First-principles data

Compound, Space group, Case, Functional, Calculated band gap [eV], experiment
In2SSe2, P3m1, -, B3PW91, 0.96, -
CdZnGa4O8, C2/m, ε_biax = +0.5% in the (001) plane, HSE06@PBE, 2.30, -
GaB3N2P2, Imm2, "+1.6% biaxial strain in the (010) plane, other dimensions held", GFN1-xTB (tight binding), 0.94, -
AuGaF4, Cmmm, -, r²SCAN+D3(BJ), 0.65, -
FeCoNi, Pmm2, -, GGA-PBE, 0.00, -
stannite-type silver zinc tin sulfide, -, ε_biax = -0.75% in the (110) plane, HSE06@PBE, 1.21, -
quartz-type aluminium arsenate, -, ε_biax = +3% in the (0001) plane, PBE0@PBE, 6.69, -
MgFeO2, R-3m, +3% uniaxial strain parallel to [1-100], GGA-PBE, 0.00, -
Hf4Ti3N7, R-3m, "+4.5% uniaxial deformation along [0001], cell otherwise fixed", GGA-PBEsol, 0.00, -
cubic caesium cadmium bromide, -, -, r²SCAN, 1.39, CsCdBr3 (P63/mmc): optical gap = 4.1 eV (experimental value quoted from earlier work)
Ba2MnVO6, Pmm2, -, GGA-PBEsol, 0.00, -
6H-cadmium(II) iodide, P-3m1, -, r²SCAN+rVV10, 2.55, CdI2 (phase not stated): band gap = 3.48 eV
Ba3SrTa2O9, P-3m1, "-4.5% biaxial strain in the (0001) plane, other dimensions held", HSE06@PBE, 5.10, -
Ba2SnTiO6, Fm-3m, -, PBEsol+U, 2.57, -
B1 silver(I) chloride, -, -, GGA-PBE, 0.92, "band gap = 3.25 eV (NaCl-type, single crystal, indirect, optical absorption)"
AuCuO, Cmme, -, HSE, 1.38, -